* LiNbO3-type magnesium metasilicate: rigid-ion Morse (force field) cell volume per atom 8.9 Å³/atom [measured: MgSiO3 (Pbca): volume = 10.40 Å³/atom (diffraction)]
* Ba3HfSn2O9 in P-3m1: DFT-PBEsol cell volume per atom 14.1 Å³/atom
* cubic Fe4As in Pm-3m: PW91 net spin moment 1.92 Bohr magnetons per atom
* hexagonal WTaS4 in P-6m2, +2% (0001) biaxial strain: DFT-r2SCAN theoretical Eg 0.00 eV
* Hf3SnO8 in Amm2: HSEsol theoretical Eg 4.29 eV
* SnGeO4, two-dimensional crystal, uniaxial Δa/a0 = -1.6%, with a the shortest lattice vector: DFT-PBE conduction band minimum below the vacuum level 5.62 eV
* tetragonal Cu4PtPdCo2 in P4mm, external pressure of 15 GPa: DFT-PBE dilatation ΔV/V -7.290 %
* orthorhombic Mo4WTaP6 in Pmm2: PET-MAD-S 1.6 (machine-learned potential) lowest q = 0 optical phonon frequency ν_opt (minus sign if imaginary) 117.1 cm-1
* hexagonal MnCo3SiO7 in P63: DFT-r2SCAN net spin moment 0.00 Bohr magnetons per atom
* monoclinic Ge3Si3N8 in Pm: MACE-MPA-0 (machine-learned potential) heat of formation -0.61 eV per atom
* orthorhombic GaInP2 in Fdd2: PET-OMAD-S+D3(BJ) (machine-learned potential) cell volume per atom 22.0 Å³/atom
* orthorhombic Ti4CN3 in Cmmm, -2% (001) biaxial strain: DFT-PBEsol cell volume per atom 9.2 Å³/atom